compound	space group	system	method	remark	result	measured
Cl₆Cs₂GaLi	Fm3̄m, No. 225	at 1 GPa	HSE06 hybrid DFT	-	theoretical Eg^dir 4.084 eV	-
Si3Ge	C2/m	-	GFN1-xTB (tight binding)	-	min. optical phonon freq. at Γ (imag. as negative) 72.68 cm⁻¹	-
Al₃GaO₄	P1, No. 1	uniaxial [001] strain of +2.4%	GW (G₀W₀@HSE06)	-	theoretical Eg^dir 4.830 eV	-
YZr2Au	P4mm	on the lattice of YZr2Ni	HSE06 hybrid DFT	-	theoretical E_gap 0.00 eV	-
GePW₂	P4mm, No. 99	-	SOGGA11	without LO-TO splitting	top zone-centre optical mode 289 cm⁻¹	-
MgHfZn	P4/nmm	-	N12	-	min. optical phonon freq. at Γ (imag. as negative) 95.40 cm⁻¹	-
Ag₄Ca₃Sr₃Zn₂	C2/m, No. 12	-	BEEF-vdW	-	average DOS within approximately ±0.4 eV of the Fermi level 0.740 states/eV per atom	-
CuAu-ordered CuInS2	P-4m2	+3% biaxial strain in the (100) plane, other dimensions held	MACE-MPA-0 (machine-learned potential)	-	strain energy 16.54 meV per atom; ⟨σ∥⟩ (tension positive) 3.786 GPa	-
Ag₂K	Imma, No. 74	in the KIn₂ lattice	SOGGA	-	theoretical E_gap 0.00 eV	-
Al₂Ga₃InP₆	P3m1, No. 156	-	DFT (PBEsol)	-	directional harmonic mean hole mass ⟨1/mh*⟩⁻¹ 0.337 m_0; modulus of rigidity (Hill average) 44.87 GPa; Young's modulus (Voigt–Reuss–Hill average) 113.7 GPa; C11 145.6 GPa; C12 53.99 GPa	-
MnGa4	Im-3m	at 8 GPa	HSE06 hybrid DFT	-	theoretical E_gap 0.00 eV	MnGa4 (Im-3m) at ambient pressure: band gap = 0 eV (a metal, no gap)
WTa	Fd-3m	-	HSE06 hybrid DFT	-	average DOS within approximately ±0.2 eV of the Fermi level 0.643 states/eV per atom	-
CoAlCu	I4mm	-	PBEsol+SOC	-	average DOS within approximately ±0.2 eV of the Fermi level 0.501 states/eV per atom	-
ZrTiAs2	P-6m2	-	MS-PBEl	-	average DOS within approximately ±0.2 eV of the Fermi level 0.372 states/eV per atom	-
FeGeK₂Te₄	I4̄2m, No. 121	uniaxial [001] strain of +1%	r2SCAN meta-GGA	-	net spin moment 0.50 μB per atom	-
Mg₅SeTe₄	I4̄m2, No. 119	-	r2SCAN meta-GGA	-	a-axis lattice constant 4.510 Å; c-axis lattice parameter 31.61 Å; calculated density 3.671 g/cm³; average nearest-neighbor distance 2.739 Å; shortest Te–neighbor distance in the first coordination shell 2.784 Å; longest Te–neighbour distance in the first coordination sphere 2.791 Å	-
FO₂PbSc	P2₁/m, No. 11	-	r2SCANh	-	cell volume per atom 15.5 Å³ per atom	-
CoGa₃Ni₂	P4/mmm, No. 123	-	HSE06 hybrid DFT	-	min. optical phonon freq. at Γ (imag. as negative) 104.5 cm⁻¹	-
Nb2WMo	Pmmm	-	DFT-LDA	without LO-TO splitting	top zone-centre optical mode 280 cm⁻¹	-
LaAgOSe	P4/nmm	-	HSE06 hybrid DFT	-	cell volume per atom 20.0 Å³ per atom	-
Mg2Ge	P-62m	-	DFT (PBEsol)	-	300 K lattice-scattering resistivity in the basal plane 67.89 μΩ-cm; 300 K lattice-scattering resistivity along c 22.23 μΩ-cm; λep 0.451; electronic MFP λe (T = 300 K) 6.967 nm	-
CdI₆Sn₂	C2/m, No. 12	uniaxial [100] strain of +0.5%	HISS	-	theoretical E_gap 2.46 eV	-
CsHgLiSe₂	I4̄m2, No. 119	-	DFT (PBEsol)	without LO-TO splitting	top zone-centre optical mode 278 cm⁻¹	-
HfZrO₄ (hafnium zirconate)	Pc, No. 7	under biaxial strain of +1% in the (001) plane	PET-OMat-S+D3(BJ) (machine-learned potential)	-	cell volume per atom 11.4 Å³ per atom	-
MgHgPb2P4	I-4	-	PET-MAD-S 1.6 (machine-learned potential)	-	C44 30.58 GPa; highest Γ-point phonon frequency of the simulation cell 348.5 cm⁻¹; Poisson's ratio from the Hill-averaged bulk and shear moduli 0.329; longitudinal sound velocity vl (polycrystalline) 3.805 km/s; shear sound speed (polycrystalline) 1.922 km/s; elastic Debye temperature θD 214.4 K	-
BaNiF₆ (barium hexafluoronickelate(IV))	R3̄m, No. 166	-	HSE06 hybrid DFT	-	theoretical E_gap 3.89 eV	-
As₂Cl₂O₆Ti	P3̄, No. 147	-	GW (G₀W₀@PBEsol)	-	theoretical E_gap 5.31 eV	-
Cs2LiAlCl6	Fm-3m	-	GW (G₀W₀@HSE06)	-	theoretical E_gap 7.08 eV	-
LiNb₃O₈ (lithium triniobate)	C2/c, No. 15	-	HSE06+BSE	-	binding energy of the lowest Q = 0 exciton 0.510 eV; n_BSE(589 nm) 2.457	-
AlN₂Sc	P4̄m2, No. 115	at 4 GPa	DFT-LDA	-	theoretical E_gap 1.95 eV	-
YIn2GaO6	P-6m2	-	PET-OMat-S (machine-learned potential)	-	min. optical phonon freq. at Γ (imag. as negative) 68.59 cm⁻¹	-
Ca2PtSe	R-3m	-	r2SCAN meta-GGA	-	electron band mass 0.21 m_0	-